## RhTa$_{7}$Nb$_{7}$TcO$_{40}$ in Cm
r2SCANh results
calculated band gap E$_{g}$: 2.12 eV

## Pt$_{2}$B in Pnnm
r²SCAN results
formation energy: -0.25 eV/atom

## KIr$_{2}$Si$_{2}$ in I4/mmm
r²SCAN results
formation energy: -0.56 eV/atom

## NaSn$_{2}$I$_{4}$Br in Cmcm
HSE06 results
calculated minimum vertical gap between the valence and conduction bands: 1.76 eV

## CoAlO3 in R3c
r2SCAN0 results
formation energy: -2.43 eV/atom

## Sc$_{2}$Au$_{2}$B$_{3}$ (0001) in P$\bar{3}$m1
r²SCAN results
workfunction: 5.05 eV

## Mg$_{2}$BeZn$_{3}$P$_{4}$ (01$\bar{1}$1) in P$\bar{3}$m1
r²SCAN results
specific surface energy: 0.72 J m⁻²

## La3Mg4Cd4Hf2Ta3O24 in P1, (101) surface
r²SCAN results
specific surface energy: 1.30 J m⁻²

## beta-HfNBr in R$\bar{3}$m
r²SCAN results
formation energy: -1.91 eV/atom

## CsIn$_{2}$SbSe$_{2}$ in P$\bar{4}$m2
r2SCAN+rVV10 results
crystal density: 5.28 g/cc
energy relative to competing phases: 75 meV atom⁻¹
cohesive energy (E$_{coh}$): 3.14 eV/atom

## WMoO6 in P21/c, face: (0 3 2)
r2SCAN+U results
remark: with most of the surface rearranged
percentage of total facet area from the dominant form in the equilibrium morphology: 34 %
degree of flatness of the equilibrium particle shape: 1.35
Wulff shape elongation: 1.5

## Nd$_{2}$MgGeO$_{6}$ in P2$_{1}$/c
r²SCAN results
G: 95 GPa
Young modulus: 239 GPa

## Ni$_{6}$PtO$_{8}$ in Fm$\bar{3}$m
r2SCAN+U results
magnetic moment: 0.00 μB/atom

## TmAu$_{2}$ in I4/mmm
r²SCAN results
crystal density: 15.58 g/cc
energy relative to competing phases: -82 meV atom⁻¹
total DOS at the Fermi energy: 0.32 per eV per atom

## monoclinic CsTlI4 (cesium thallium iodide) in P2_1/c, monoclinic
r2SCAN+rVV10 results
formation energy: -0.85 eV/atom

## Zr$_{24}$OsW$_{7}$N$_{48}$ in Cm
r²SCAN results
atomic volume: 12.5 Å3/atom

## Ti$_{9}$Si$_{2}$C$_{8}$ in P6$_{3}$/mmc
r²SCAN results
atomic volume: 11.1 Å3/atom

## CsSc2S3 in P-3m1, (01-12) surface
r²SCAN results
specific surface energy: 0.37 J m⁻²

## CuAlO(OH)$_{2}$ in P2$_{1}$
r2SCAN+D4 results
bulk modulus B: 124 GPa

## bixbyite-type Sm$_{2}$O$_{3}$
PBEsol results
formation energy: -3.48 eV/atom
experimental value: formation enthalpy -1827 kJ/mol, or -3.788 eV/atom (powder, 298 K, solution calorimetry)

## HfTa$_{9}$O$_{25}$ in P$\bar{1}$
HSE06 results
calculated band gap E$_{g}$: 2.01 eV

## Li6Ca2Rh6As7 in P-6
r2SCAN+rVV10 results
G: 45 GPa
Young modulus: 117 GPa

## Ba$_{24}$ThZr$_{2}$RuO$_{32}$ in P4/mmm
r2SCANh results
crystal density: 5.68 g/cc
energy relative to competing phases: 69 meV atom⁻¹

## Lu15Co16Ni17 in R-3m
r²SCAN results
crystal density: 11.01 g/cc
energy relative to competing phases: 10 meV atom⁻¹
cohesive energy (E$_{coh}$): 4.91 eV/atom
total DOS at the Fermi energy: 0.66 per eV per atom